DFT results

[r2SCAN+D3(BJ)] LiH2N (P-421m) (remark: doubtful): lattice constant c = 4.552 Å
[r²SCAN] BaPd2P2 (I4/mmm) (remark: doubtful: two programs disagree under PBEsol): lattice constant c = 11.84 Å
[r²SCAN] ScAlN2 (R3m), biaxial ε_∥ = -3%, (11-20) plane: lattice constant c = 15.77 Å, density = 3.450 g/cm³, mean distance to the nearest neighbour = 1.913 Å, shortest distance from Sc to its first shell of neighbours = 2.011 Å, longest distance from Sc to its first shell of neighbours = 2.099 Å, strain normal to the (11-20) plane = 2.597 %
[r²SCAN] B2NP (I-42d), -2% uniaxial deformation along [100]: lattice constant c = 8.157 Å, density = 3.256 g/cm³, mean distance to the nearest neighbour = 1.706 Å, shortest distance from B to its first shell of neighbours = 1.632 Å, longest distance from B to its first shell of neighbours = 1.643 Å, mean transverse strain = 0.395 %
[r²SCAN] Pb3Ge2Se2Te3 (R3m) (remark: doubtful): lattice constant c = 55.55 Å
[r²SCAN] t-ZrO2, +1% uniaxial deformation along [100]: lattice constant c = 5.221 Å, density = 6.012 g/cm³, mean distance to the nearest neighbour = 2.077 Å, shortest distance from Zr to its first shell of neighbours = 2.072 Å, longest distance from Zr to its first shell of neighbours = 2.087 Å, mean transverse strain = -0.330 % [measured: unstrained ZrO2 (P42/nmc): a = 3.599, c = 5.159 Å (powder X-ray diffraction); unstrained ZrO2 (tetragonal, P42/nmc): density = 6.1 g/cm³]
[r²SCAN] SrCaBi2O6 (R3), biaxial ε_∥ = -1.5%, (10-10) plane: lattice constant c = 14.33 Å, density = 7.108 g/cm³, mean distance to the nearest neighbour = 2.173 Å, shortest distance from Sr to its first shell of neighbours = 2.476 Å, longest distance from Sr to its first shell of neighbours = 2.784 Å, strain normal to the (10-10) plane = 1.303 %
[HSE] Ca4N2ClI (P-6m2), -2% uniaxial deformation along [11-20]: lattice constant c = 13.97 Å, density = 3.521 g/cm³, mean distance to the nearest neighbour = 2.610 Å, shortest distance from Ca to its first shell of neighbours = 2.438 Å, longest distance from Ca to its first shell of neighbours = 2.486 Å, mean transverse strain = 0.431 %
[HSE] GeSi3 (I-42d), +1.5% uniaxial strain along [100]: lattice constant c = 10.95 Å, density = 3.120 g/cm³, mean distance to the nearest neighbour = 2.373 Å, shortest distance from Ge to its first shell of neighbours = 2.408 Å, longest distance from Ge to its first shell of neighbours = 2.408 Å, mean transverse strain = -0.388 %
[HSE06+D3] N3Cl (Cmc21) (remark: doubtful: two programs disagree under rVV10): lattice constant c = 4.380 Å
[r²SCAN] Ta3In (P4/mmm), biaxial ε_∥ = -1.2%, (100) plane: lattice constant c = 6.282 Å, density = 14.75 g/cm³, mean distance to the nearest neighbour = 2.863 Å, shortest distance from Ta to its first shell of neighbours = 2.834 Å, longest distance from Ta to its first shell of neighbours = 3.477 Å, strain normal to the (100) plane = 1.324 %
[r²SCAN] Cd3Hg2SeTe4 (R3m), biaxial ε_∥ = -0.8%, (10-10) plane: lattice constant c = 55.59 Å, density = 6.528 g/cm³, mean distance to the nearest neighbour = 2.782 Å, shortest distance from Cd to its first shell of neighbours = 2.730 Å, longest distance from Cd to its first shell of neighbours = 2.839 Å, strain normal to the (10-10) plane = 0.818 %
[r²SCAN] Y3ScO6 (R-3), -2% uniaxial deformation along [11-20]: lattice constant c = 11.06 Å, density = 4.836 g/cm³, mean distance to the nearest neighbour = 2.147 Å, shortest distance from Sc to its first shell of neighbours = 2.094 Å, longest distance from Sc to its first shell of neighbours = 2.149 Å, mean transverse strain = 0.642 %
[r²SCAN] CuO (P42/mmc), biaxial ε_∥ = +4.5%, (100) plane: lattice constant c = 5.353 Å, density = 5.863 g/cm³, mean distance to the nearest neighbour = 1.956 Å, shortest distance from O to its first shell of neighbours = 1.937 Å, longest distance from O to its first shell of neighbours = 2.013 Å, strain normal to the (100) plane = -3.902 % [measured: unstrained CuO (tenorite, C2/c): density = 6.4 g/cm³]
[r²SCAN] HgZn4Se2Te3 (R3m), -2.4% uniaxial deformation along [11-20]: lattice constant c = 52.77 Å, density = 6.122 g/cm³, mean distance to the nearest neighbour = 2.569 Å, shortest distance from Se to its first shell of neighbours = 2.461 Å, longest distance from Se to its first shell of neighbours = 2.636 Å, mean transverse strain = 0.691 %
[r²SCAN] Au2AgZn (P4/mmm), at a pressure of 6 GPa (remark: doubtful: two programs disagree under PBEsol): lattice constant c = 7.171 Å